Simulation summary

According to PBEsol, rhombohedral Ca3Ce3CdPb (R-3m) has an average volume per atom of 28.7 A^3/atom.
At the GFN1-xTB (tight binding) level, rhombohedral Co3GeSi4 (R3) shows an average volume per atom of 13.1 A^3/atom.
At the PBE level, Pb2HfTiO6 (P4/mmm) (started as Pmmm) shows an average volume per atom of 13.5 A^3/atom.
According to LDA, CoNi3Si2 (P21/m) has an average volume per atom of 10.3 A^3/atom.
At the PBE level, TiMoAl4 (Amm2) shows an average volume per atom of 15.5 A^3/atom.
According to MACE-MPA-0 (machine-learned potential), LiIrAl2 (Fm-3m) has an average volume per atom of 13.7 A^3/atom. Measurements on it find a volume of 13.54 Å³/atom (diffraction).
According to MACE-MPA-0 (machine-learned potential), hexagonal ordered Si0.5Sn0.5 (P63/mmc) has an average volume per atom of 23.1 A^3/atom.
At the LDA level, tetragonal PbSnF2Cl2 (P4mm) shows an average volume per atom of 18.6 A^3/atom.
At the PBEsol level, chalcopyrite CuGaSe2 (I-42d) shows an average volume per atom of 21.5 A^3/atom. Experiment gives it a volume of 21.76 Å³/atom (293 K, diffraction).
At the rev-vdW-DF2 level, hexagonal B2NSb (P-6m2) shows an average volume per atom of 15.4 A^3/atom.
According to PBEsol, orthorhombic WMo6 (Fmmm) ((001) plane strained biaxially by +2.25%) has an average volume per atom of 15.8 A^3/atom.
According to r2SCAN+rVV10, rock salt ZrC (Fm-3m) has an average volume per atom of 13.0 A^3/atom. As measured, it has a volume of 12.98 Å³/atom (298 K, diffraction).